Computed values

WMoS₂Te₂ [P-6m2], +1.6% biaxial strain in the (10-10) plane; DFT-LDA; volume per atom: 20.6 A^3/atom
Mn2PBr [R-3m]; SevenNet-0 (machine-learned potential) (remark: not the ground state); volume per atom: 19.4 A^3/atom
bcc antimony; SCAN; volume per atom: 26.2 A^3/atom [lab value: Sb (R-3m): volume 30.21 Å³/atom (299 K, diffraction)]
CsPt2S3 [R-3m]; GGA-PBEsol; volume per atom: 25.3 A^3/atom
ordered Hf₀.₅Zr₀.₅O₂ [P2₁/m], -0.5% biaxial strain in the (010) plane; GGA-PBE; volume per atom: 11.3 A^3/atom
B₆N₅P [R3], -3.6% biaxial strain in the (0001) plane; GFN1-xTB (tight binding); volume per atom: 6.4 A^3/atom
ZrRuGe₂Si₂ [C2], -3% uniaxial strain along [010]; GGA-PBE; volume per atom: 15.6 A^3/atom
iron monoboride [Pnma], -1% biaxial strain in the (010) plane; GGA-PBEsol; volume per atom: 7.7 A^3/atom [lab value: unstrained FeB (Pnma): volume 8.23 Å³/atom (300 K, diffraction)]
Cu₃PAs [Pmm2]; GGA-PBE; volume per atom: 16.9 A^3/atom
Sr2IrO4 [I4/mmm], at 1.5 GPa; r²SCAN; volume per atom: 13.8 A^3/atom [lab value: Sr2IrO4 (I41/acd) at ambient pressure: volume 13.89 Å³/atom (diffraction)]
TiPtSi [Pnma], +1.6% biaxial strain in the (001) plane; GGA-PBE; volume per atom: 15.3 A^3/atom
β-molybdenum disilicide, +3% biaxial strain in the (0001) plane; GGA-PBEsol; volume per atom: 13.9 A^3/atom [lab value: unstrained MoSi2 (I4/mmm): volume 13.42 Å³/atom (diffraction)]
CuAsBr₄ [C2/m], at 1 GPa; PBE+D3(BJ); volume per atom: 24.8 A^3/atom
NiAs-type magnesium telluride [P6₃/mmc]; PBE+D4; volume per atom: 26.3 A^3/atom [lab value: MgTe (P63mc): volume 33.00 Å³/atom (diffraction)]
LaCu2 [P6/mmm]; GGA-PBEsol; volume per atom: 19.8 A^3/atom [lab value: volume 20.76 Å³/atom (diffraction)]
Y6AlGaN8 [C2/m]; SevenNet-l3i5 (machine-learned potential); volume per atom: 13.4 A^3/atom
Mn₃Fe₃Sn₂ [P-6m2], +1.5% biaxial strain in the (0001) plane; MACE-MPA-0 (machine-learned potential); volume per atom: 14.7 A^3/atom
Y₂InGaO₆ [P-6m2], at 3 GPa; GGA-PBE; volume per atom: 13.4 A^3/atom
Fe₂AsO₅ [Imma]; GGA-PBEsol; volume per atom: 12.1 A^3/atom
GeBi₂Sb₂Se₇ [P3m1]; DFT-LDA; volume per atom: 25.5 A^3/atom
HfZr3O8 [Pmm2], +1% uniaxial strain along [010]; PET-MAD-S 1.6 (machine-learned potential); volume per atom: 11.3 A^3/atom
marcasite-type ruthenium diarsenide [Pnnm]; r²SCAN; volume per atom: 16.9 A^3/atom [lab value: volume 16.61 Å³/atom (diffraction)]
Na₂NiCoAs₂ [P-4m2], -2.25% biaxial strain in the (110) plane; GGA-PBE; volume per atom: 17.5 A^3/atom
Sc2GaAlO6 [Cm]; GGA-PBE; volume per atom: 11.0 A^3/atom